{"compound": "AgAlSiTe4", "space_group": "I-4", "method": "DFT (PBEsol)", "E_f [eV per atom]": -0.2}
{"compound": "CuIn2", "space_group": "Fm-3m", "method": "MS2", "E_f [eV per atom]": -0.1}
{"compound": "Ag4CuAu3P4", "space_group": "I-42m, tetragonal", "method": "r2SCAN meta-GGA", "E_f [eV per atom]": 0.2}
{"compound": "K2TiH5", "space_group": "P4/mmm, tetragonal", "method": "HSE06 hybrid DFT", "remark": "doubtful: it includes the strain energy of another functional's geometry", "E_f [eV per atom]": -0.2}
{"compound": "CdHg2ZnS3Se", "space_group": "Pm, monoclinic", "method": "DFT (PBEsol)", "E_f [eV per atom]": -0.4}
{"compound": "Ag2NaTa3O9", "space_group": "P-3m1, trigonal", "method": "MACE-MPA-0+D3(BJ) (machine-learned potential)", "E_f [eV per atom]": -2.4}
{"compound": "La2Cu2GeSi", "space_group": "P4mm, tetragonal", "method": "PET-MAD-S 1.6 (machine-learned potential)", "E_f [eV per atom]": -0.6}
{"compound": "AgCuIn4", "space_group": "P4/mmm", "method": "HSE06 hybrid DFT", "E_f [eV per atom]": 0.0}
{"compound": "Zr5Al", "space_group": "Cmmm, orthorhombic", "method": "PET-MAD-S 1.6 (machine-learned potential)", "E_f [eV per atom]": -0.2}
{"compound": "Cd2Mg4S5O", "space_group": "Cm, monoclinic", "method": "r2SCAN meta-GGA", "E_f [eV per atom]": -1.5}
{"compound": "LiHfPtAl", "space_group": "F-43m, cubic", "method": "HSE06 hybrid DFT", "E_f [eV per atom]": -1.0}
{"compound": "LaCu5F8", "space_group": "I-4m2, tetragonal", "method": "r2SCAN+rVV10+SOC", "remark": "doubtful: it includes the strain energy of another functional's geometry", "E_f [eV per atom]": -2.0}
{"compound": "KCaBiI6", "space_group": "P312", "method": "r2SCAN meta-GGA", "E_f [eV per atom]": -1.4}
{"compound": "Co3RuGeSi3", "space_group": "R3, rhombohedral", "method": "r2SCAN+rVV10", "E_f [eV per atom]": -0.4}
{"compound": "MgNi2Al", "space_group": "P4/mmm, tetragonal", "method": "r2SCAN meta-GGA", "E_f [eV per atom]": -0.4}
{"compound": "Mg2Si", "space_group": "P4/nmm, tetragonal", "method": "HSE06 hybrid DFT", "E_f [eV per atom]": -0.1, "measured": "Mg2Si (Fm-3m): formation enthalpy -67 kJ/mol"}